{"formula": "hexagonal MoTe2 (molybdenum ditelluride)", "sg": "#190", "observed": "MoTe2 (P63/mmc): volume 24.96 Å³/atom (diffraction)", "xc": "r2SCAN+D4", "volume [Å^3/atom]": 27}
{"formula": "orthorhombic ordered ZnZr0.5Ti1.5O5", "sg": "#57", "xc": "r2SCAN meta-GGA", "ΔE_f [eV per atom]": -2.9}
{"formula": "cubic Ba1 Bi12 Ir4", "sg": "#204", "case": "(100) face", "xc": "r2SCAN+rVV10", "E_surf [J/m2]": 0.8}
{"formula": "tetragonal Al1 Fe2 Li1", "sg": "#139", "xc": "r2SCAN meta-GGA", "ρ [g cm⁻³]": 4.87, "formation energy ΔE_cp relative to the most competing phases [meV atom⁻¹]": 190, "crystal binding energy relative to isolated atoms [eV per atom]": 3.61, "density of states at the Fermi level [per eV per atom]": 0.48}
{"formula": "orthorhombic Ge2 La1 Ni1", "sg": "#63", "case": "(110) face, ISPIN = 1", "xc": "r2SCAN meta-GGA", "work function Φ [eV]": 3.0}
{"formula": "yttrium gallium garnet (Y3Ga5O12)", "observed": "volume 11.55 Å³/atom (diffraction)", "xc": "r2SCAN meta-GGA", "volume [Å^3/atom]": 12}
{"formula": "BaPtSe2", "sg": "Cmcm", "xc": "r2SCAN+rVV10", "ρ [g cm⁻³]": 7.25, "formation energy ΔE_cp relative to the most competing phases [meV atom⁻¹]": 95, "crystal binding energy relative to isolated atoms [eV per atom]": 4.73, "density of states at the Fermi level [per eV per atom]": 0.09}
{"formula": "trigonal B1 Be2 F1 O4 Sr1", "sg": "#159", "xc": "HSE06 hybrid DFT", "calculated E_g [eV]": 8.6}
{"formula": "KTaW5S12", "sg": "Pm", "xc": "derived from HSE06, and from the study of doping limits (r2SCAN+rVV10, against HSE06's band edges)", "energy span from the hole-doping limit to the electron-doping limit [eV]": 0.39}
{"formula": "rhombohedral ordered Hf0.5Zr0.5N", "sg": "#166", "xc": "r2SCAN meta-GGA", "ΔE_f [eV per atom]": -1.9}
{"formula": "trigonal C6 Hf6 Sn4 Ta3", "sg": "#164", "case": "(0001) face", "xc": "r2SCAN meta-GGA", "E_surf [J/m2]": 0.5}
{"formula": "BaThO3", "sg": "R-3", "xc": "r2SCAN+rVV10", "magnetization M [μB/atom]": 0.0}